Within PET-MAD-S 1.6 (machine-learned potential), Sc2HfC2 (space group Immm) is found to have a mean atomic volume of 15.3 Å3/atom. HfO<sub>4</sub>Sn (space group Cmmm) (-4.5% (001) biaxial strain) was studied in PBEsol, where its mean atomic volume equals 11.6 Å3/atom. Mo<sub>3</sub>N<sub>4</sub>NbTi<sub>4</sub> (space group I4mm) was studied in SevenNet-l3i5 (machine-learned potential), where its mean atomic volume equals 11.9 Å3/atom. InNiSe<sub>2</sub> (space group P-6m2) was studied in PBEsol, where its mean atomic volume equals 21.1 Å3/atom. VW (space group Amm2) was studied in r2SCAN, where its mean atomic volume equals 14.6 Å3/atom. gamma-GaSe (space group R3m) (-0.8% uniaxial strain along [11-20]) was studied in r2SCAN+D3(BJ), where its mean atomic volume equals 24.4 Å3/atom. When unstrained GaSe (P63/mmc) is measured, the volume is 24.13 Å³/atom (diffraction). Within revM06, CdHg<sub>3</sub>Se<sub>2</sub>Te<sub>2</sub> (space group Cmm2) is found to have a mean atomic volume of 32.2 Å3/atom. Within PET-MAD-S 1.6 (machine-learned potential), AlLuO<sub>6</sub>W (space group P312) is found to have a mean atomic volume of 11.4 Å3/atom. Within PET-OMAD-S (machine-learned potential), NTi<sub>6</sub> (space group P-31m) is found to have a mean atomic volume of 14.9 Å3/atom. Ge<sub>3</sub>PbSi (space group Imm2) (-3% strain applied along the [010] axis) was studied in HSE06, where its mean atomic volume equals 25.0 Å3/atom. Bi<sub>3</sub>FeO (space group Pm-3m) was studied in r2SCAN (remark: not the ground state), where its mean atomic volume equals 23.2 Å3/atom. Within r2SCAN, CaCN2 (space group R-3m) is found to have a mean atomic volume of 14.6 Å3/atom. In the lab, CaCN2 (R-3m) shows a volume of 14.54 Å³/atom (diffraction). Within PET-OMAD-S (machine-learned potential), B-type Sc2O3 (space group C2/m) is found to have a mean atomic volume of 10.9 Å3/atom. Measurements on Sc2O3 (Ia-3) find a volume of 11.80 Å³/atom (diffraction). InO<sub>8</sub>P<sub>2</sub>Y (space group I-4m2) was studied in PBEsol, where its mean atomic volume equals 11.5 Å3/atom. Within LDA, Au<sub>3</sub>Ca<sub>2</sub>Pt (space group R-3m) is found to have a mean atomic volume of 19.4 Å3/atom. Within r2SCAN, V2Cr2Mo (space group Amm2) is found to have a mean atomic volume of 12.9 Å3/atom. Within HSE12s, V2Fe (space group Cmcm) is found to have a mean atomic volume of 11.9 Å3/atom. Within r2SCAN-L, Cu2HgGeS3Te (space group Cm) is found to have a mean atomic volume of 22.3 Å3/atom. Within r2SCAN, GaAs (space group P63/mmc) is found to have a mean atomic volume of 19.1 Å3/atom. In experiments on GaAs (F-43m), the volume is 22.59 Å³/atom (diffraction). BeZn4S5 (space group R3m) was studied in r2SCAN, where its mean atomic volume equals 18.6 Å3/atom. Within rVV10, F<sub>6</sub>NO<sub>2</sub>Pt (space group Cmmm) (1.5 GPa) is found to have a mean atomic volume of 12.3 Å3/atom. Within LDA, AsPSc<sub>2</sub> (space group R-3m) is found to have a mean atomic volume of 18.4 Å3/atom. Mo<sub>4</sub>TaW (space group Cmmm) (-3% (010) biaxial strain) was studied in rev-vdW-DF2, where its mean atomic volume equals 15.4 Å3/atom. Within r2SCAN, W2VSi2C5 (space group P3m1) is found to have a mean atomic volume of 11.5 Å3/atom. Within r2SCAN, ZnGa4P4S (space group R3m) is found to have a mean atomic volume of 20.2 Å3/atom. Within r2SCAN, delafossite AgInO2 (space group R-3m) (-1% uniaxial strain along [11-20]) is found to have a mean atomic volume of 14.7 Å3/atom. As measured, unstrained AgInO2 (R-3m) has a volume of 14.63 Å³/atom (diffraction). Within SevenNet-0 (machine-learned potential), Cu2CdSnS2Se2 (space group Fmm2) is found to have a mean atomic volume of 23.5 Å3/atom. AgAs<sub>2</sub>AuBa<sub>2</sub> (space group Amm2) was studied in HSEsol, where its mean atomic volume equals 26.7 Å3/atom. CrB-type vanadium monoboride (space group Cmcm) was studied in r2SCAN, where its mean atomic volume equals 9.0 Å3/atom. Experiment gives it a volume of 9.43 Å³/atom (diffraction). Within SevenNet-l3i5 (machine-learned potential), Pb<sub>5</sub>S<sub>3</sub>Se<sub>2</sub> (space group R-3m) (-4.5% strain applied along the [0001] axis) is found to have a mean atomic volume of 27.9 Å3/atom. 2H-copper gallium oxide (space group P6<sub>3</sub>/mmc) was studied in SevenNet-l3i5 (machine-learned potential), where its mean atomic volume equals 11.4 Å3/atom. Experiment gives CuGaO2 (R-3m) a volume of 11.32 Å³/atom (diffraction). TaNb5Cd3Ag (space group Amm2) was studied in PBEsol, where its mean atomic volume equals 18.2 Å3/atom.